{"compound": "IrAgCu2", "space_group": "P4/mmm", "method": "r2SCAN", "remark": "without LO-TO splitting", "top zone-centre optical mode [cm-1]": 240}
{"compound": "Mo (molybdenum)", "space_group": "Im-3m, No. 229", "system": "+1.5% shear strain between [110] and [001]", "lab value": "Mo (Im-3m): product of resistivity and mean free path = 7.7 10⁻¹⁶ Ω m² (film, 295 K, by Fuchs' model, Fuchs-Sondheimer fit of resistivity against thickness); unstrained Mo (Im-3m): plasma energy = 7.2 eV (295 K, Drude fit)", "method": "PW91", "average DOS within approximately ±0.2 eV of the Fermi level [states/eV per atom]": 0.621, "average electron speed at the Fermi level [10⁵ m/s]": 8.086, "direction-averaged Drude plasma frequency [eV]": 8.930, "product of resistivity and electron mean free path, averaged over directions [10⁻¹⁶ Ω m²]": 5.748}
{"compound": "hcp hafnium metal", "system": "at 4 GPa", "method": "CHGNet 0.3.0 (machine-learned potential)", "remark": "without LO-TO splitting", "top zone-centre optical mode [cm-1]": 99}
{"compound": "Al2CuNi", "space_group": "P4/mmm, No. 123", "method": "PET-OMAD-S (machine-learned potential)", "frequency of the lowest Γ-point optical mode (negative values denote imaginary frequencies) [cm-1]": 150.6}
{"compound": "Na3LiI4", "space_group": "Pm-3m", "method": "rSCAN", "volume [Å^3/atom]": 32}
{"compound": "Al2CuTi", "space_group": "P-6m2, No. 187", "method": "r2SCAN", "compression modulus [GPa]": 120}
{"compound": "SrCuP", "space_group": "P63/mmc", "method": "PBE+D3(BJ)", "average DOS within approximately ±0.2 eV of the Fermi level [states/eV per atom]": 0.121}
{"compound": "B2 ruthenium monoaluminide", "space_group": "Pm-3m, No. 221", "system": "at 12 GPa", "lab value": "RuAl (Pm-3m) at ambient pressure: volume = 13.39 Å³/atom (diffraction)", "method": "LDA", "volume [Å^3/atom]": 12}
{"compound": "YC6", "space_group": "Pm-3m, No. 221", "method": "r2SCAN", "remark": "doubtful", "density [g/cm3]": 3.994, "avg. NN distance at the C site (5 neighbors) [Å]": 1.820}
{"compound": "NbWCN", "space_group": "P3m1", "method": "PBE", "remark": "doubtful: it includes the strain energy of another functional's geometry", "ΔEf [eV per atom]": -0.6}
{"compound": "SnCuNi", "space_group": "I4mm, No. 107", "method": "PBEsol", "product of resistivity and electron mean free path, averaged over directions [10⁻¹⁶ Ω m²]": 9.337, "product of resistivity and electron mean free path in the ab plane [10⁻¹⁶ Ω m²]": 9.136, "product of resistivity and electron mean free path along the c direction [10⁻¹⁶ Ω m²]": 9.767, "ν (Hill average)": 0.391}
{"compound": "NbTaSi", "space_group": "P3m1, No. 156", "method": "r2SCAN", "electron-phonon resistivity at 300 K [μΩ-cm]": 21}
{"compound": "rock-salt YSe", "space_group": "Fm-3m", "method": "PET-OMat-S (machine-learned potential)", "speed of sound (longitudinal, polycrystalline) [km/s]": 4.095, "polycrystalline shear wave velocity [km/s]": 1.713, "ΘD (elastic) [K]": 200.0}
{"compound": "wurtzite aluminium nitride", "system": "+1% biaxial strain in the (0001) plane", "method": "PBE+D4", "E(ε) − E(0) [meV/atom]": 2.836, "avg. in-plane stress (+ = tension) [GPa]": 4.452}
{"compound": "Ru2AlTi", "space_group": "P4/mmm, No. 123", "method": "PBE", "volume [Å^3/atom]": 14}
{"compound": "Rb2BrF", "space_group": "P4/mmm, No. 123", "method": "PBEsol", "density [g/cm3]": 3.367, "average nearest-neighbor distance ⟨dNN⟩ [Å]": 3.215, "mean bond length at the F site for 6-fold coordination [Å]": 3.216, "mean bond length at the Br site for 6-fold coordination [Å]": 3.216}
{"compound": "sudburyite (palladium monoantimonide)", "system": "+3% biaxial strain in the (0001) plane", "method": "r2SCAN", "ρph(300 K) in the ab plane [μΩ-cm]": 17.47, "phonon contribution to the c-axis resistivity at 300 K [μΩ-cm]": 22.03, "total EPC strength λ": 0.707, "electronic mean free path ℓ at 300 K [nm]": 6.131}
{"compound": "ZnMgO2", "space_group": "P4/mmm, No. 123", "method": "PBEsol on HSE06 bands with spin–orbit coupling", "remark": "doubtful", "directionally averaged electron mobility at 300 K [cm² V⁻¹ s⁻¹]": 316.4, "electron mobility in the ab plane at 300 K [cm² V⁻¹ s⁻¹]": 316.1, "electron mobility parallel to c at 300 K [cm² V⁻¹ s⁻¹]": 316.9, "directionally averaged electron mobility in the plane of the applied strain at T = 300 K [cm² V⁻¹ s⁻¹]": 316.1, "μn (300 K, normal to strain plane) [cm² V⁻¹ s⁻¹]": 316.9}
{"compound": "Ca3PCl3", "space_group": "Pm-3m", "system": "-1.5% biaxial strain in the (001) plane", "method": "PET-MAD-S 1.6+D3(BJ) (machine-learned potential)", "average κL at 300 K [W/mK]": 4.668, "phonon thermal conductivity κph in the plane normal to c at 300 K [W/mK]": 4.898, "lattice thermal conductivity κL along c at 300 K [W/mK]": 4.209, "Tr(κL)/3 at 300 K with zero isotopic mass variance [W/mK]": 4.763}
{"compound": "diamond (carbon)", "system": "-0.8% uniaxial strain along [001]", "lab value": "unstrained C (diamond, Fd-3m): electron mass = 0.386 m_e (single crystal, conductivity, time-resolved cyclotron resonance)", "method": "PBE", "CBM effective mass [m_0]": 0.40}
{"compound": "B2 TiRu", "space_group": "Pm-3m", "system": "at 3 GPa", "method": "r2SCAN", "electron-phonon resistivity at 300 K [μΩ-cm]": 5}
{"compound": "MgGeN2 (magnesium germanium nitride)", "space_group": "I-42d, No. 122", "method": "PET-OMAD-S+D3(BJ) (machine-learned potential)", "elastic modulus C44 [GPa]": 133.8, "ν (Hill average)": 0.292, "speed of sound (longitudinal, polycrystalline) [km/s]": 7.595, "polycrystalline shear wave velocity [km/s]": 4.116, "ΘD (elastic) [K]": 605.1}
{"compound": "Al2AsSb", "space_group": "P-4m2", "method": "LDA", "CBM effective mass [m_0]": 0.11}
{"compound": "GaLi", "space_group": "Fd-3m, No. 227", "system": "-1% biaxial strain in the (001) plane", "method": "PBEsol", "remark": "doubtful", "electron-phonon resistivity at 300 K [μΩ-cm]": 36}